Mn2Au5 [No. 12], (100)-oriented surface, 4.5 Å film by DFT (LDA) => net spin moment 1.26 μB/atom
Na3As-type Na3P, (0001)-oriented surface, 8.8 Å film by DFT-PBE => electron affinity χ 2.17 eV
ZrS2 [No. 164], nanosheet, 3 layers by PBE+D3(BJ) => energy of cleavage 0.43 J m-2
β-KBiS2, (11-20)-oriented surface, 6.1 Å film by PBE0@PBE => calculated E_gap 2.04 eV; vs experimental value: bulk KBiS2 (R-3m): band gap 1.55 eV (powder, diffuse reflectance)
Nowotny–Juza LiCdAs, (110)-oriented surface, 6.7 Å film by DFT-PBE => mean nearest-neighbour (NN) spacing 2.689 Å, film thickness (nucleus to nucleus) 4.846 Å, min. internuclear distance 2.673 Å
ZrHf3O8 [No. 47] by PBEsol0 => calculated widest gap in the density of states around EF 6.006 eV, calculated energy of the lowest unoccupied state relative to the highest occupied state 6.006 eV
cubic ZnS, (110)-oriented surface, 7.6 Å film by hybrid DFT (HSE06) => calculated E_gap 3.72 eV; vs experimental value: bulk ZnS (β, F-43m): band gap 3.6 eV (0 K)
InGaS2 [No. 164], nanosheet, 1 layer by PBE+D3(BJ) (remark: doubtful) => valence band maximum below the vacuum level 6.55 eV
BN, N-site C (C_{N}) in a sheet, 11.1% C by DFT-PBE => net spin magnetisation per cell 1 Bohr magnetons, maximum spin magnetic moment on a single atom 0.287 Bohr magnetons
ZrMoIr2Si2 [Pmn21], (100) surface, 5.7 Å film by DFT (LDA) (remark: doubtful: it includes the strain energy of another functional's geometry) => surface energy 3.16 J m-2
corundum-type In2O3, In-site Ga (Ga_{In}), 1 in 12 by r²SCAN+rVV10 => calculated widest gap in the density of states around EF 1.867 eV, calculated energy of the lowest unoccupied state relative to the highest occupied state 1.867 eV; vs experimental value: undoped In2O3 (corundum type, R-3c): band gap 3.0 eV (approximate)
In7As4Sb3 [No. 1], In-site Ga (Ga_{In}) (site 2 of 4), 1 in 14 by DFT-PBE => energy of substitution -0.04 eV
CsCl-type TaW by DFT-PBE => bulk modulus B0 247 GPa
Ba2SrPt3Sb3 [No. 155], (10-10)-oriented surface, 6.8 Å film by DFT-PBEsol => calculated E_gap 0.00 eV
InAlZnO4 [R3m], (11-20) surface, 4.9 Å film by PBE+D3 (remark: doubtful: it includes the strain energy of another functional's geometry) => surface energy 1.41 J m-2
LiGe2N3 [No. 36] by DFT (r2SCAN) (remark: doubtful) => formation energy per atom -0.45 eV/atom
orthorhombic PtSi [No. 62], (010)-oriented surface, 5.4 Å film by DFT-PBE => electronic DOS in a window of about ±0.2 eV centered on the Fermi energy 0.406 states/eV per atom
HfZr2TiO8 [No. 3], O-site As (As_{O}) (site 4 of 4), 4.17% As by DFT-PBEsol => lattice parameter a 5.654 Å, b lattice parameter 5.587 Å, unit cell dimension c 5.869 Å, average nearest-neighbor distance at the 3-coordinate dopant site 2.554 Å, volume change per atom 1.616 %
Ag3W [No. 225] by revPBE (remark: doubtful) => electronic DOS in a window of about ±0.4 eV centered on the Fermi energy 0.898 states/eV per atom
MgCdSi2As4 [No. 82] by DFT-PBEsol (remark: doubtful) => ε(0) 14.0
In3GaN3As [No. 156], (11-20)-oriented surface, 8.9 Å film by hybrid DFT (HSE06) => electron affinity χ 4.30 eV
Sn2PtS4Se2, Se-site P (P_{Se}) in a sheet, 1 in 6 by DFT-PBE => valence band maximum below the vacuum level 6.00 eV
Nb2W3 [No. 69] by MACE-MPA-0 (machine-learned potential) => polycrystalline shear modulus in the Voigt-Reuss-Hill approximation 104.1 GPa, Young's modulus (Voigt–Reuss–Hill average) 279.4 GPa, Poisson's ratio (Voigt–Reuss–Hill average) 0.342, speed of sound (longitudinal, polycrystalline) 5.455 km/s, transverse elastic wave velocity in the polycrystal 2.676 km/s, Debye temperature derived from elastic moduli 349.1 K
TaP [No. 187], (11-20)-oriented surface, 11.6 Å film by DFT-PBE => surface energy 2.55 J m-2